Computed values

With SevenNet-l3i5 (machine-learned potential), we obtain for In4AlAs5 (space group Imm2) a cell volume per atom of 28.4 Å³ per atom.
With DFT-r2SCAN, we obtain for cubic Mn₂CoGe (space group F4̄3m) (-2% isotropic strain within the (001) plane) (remark: doubtful: the run may have ended in a false, metastable or unconverged electronic or spin state) a total magnetic moment per atom of 2.22 μB/atom. As measured, unstrained Mn2CoGe (F-43m) has a saturation moment per atom of 0.7475 μB (polycrystal, 5 K, SQUID).
Calculations on CdGaAsS (space group R3m) (+1% biaxial strain in the (0001) plane) with DFT-PBEsol yield a cell volume per atom of 23.9 Å³ per atom.
Calculations on orthorhombic Cs₂Pd₃Se₄ (space group Fmmm) with rev-vdW-DF2 (remark: without LO-TO splitting) yield a top zone-centre optical mode of 247 1/cm.
With r²SCAN0, we obtain for rhombohedral Mg₂BeHgS₄ (space group R3m) a theoretical Eg (direct) of 3.072 eV.
With DFT-PBEsol, we obtain for orthorhombic K₂Na₂TiTe₄ (space group C222) a hole effective mass (harmonic mean over directions) of 0.792 m0.
Calculations on cubic AuIn₂ (space group Fm3̄m) (under uniaxial strain of -0.8% in the [111] direction) with DFT-PBEsol yield a cell volume per atom of 23.3 Å³ per atom. As measured, unstrained AuIn2 (Fm-3m) has a volume of 22.91 Å³/atom (diffraction).
Calculations on monoclinic ordered Cs₀.₅Rb₀.₅AuTeSe₂ (space group C2) with DFT-r2SCAN yield a hole effective mass (harmonic mean over directions) of 0.844 m0, a highest Γ-point phonon frequency of the simulation cell of 231.4 1/cm and an enthalpy of mixing ΔH_mix from the C2/c end members CsAuTeSe₂ and RbAuTeSe₂ of 3.116 meV/atom.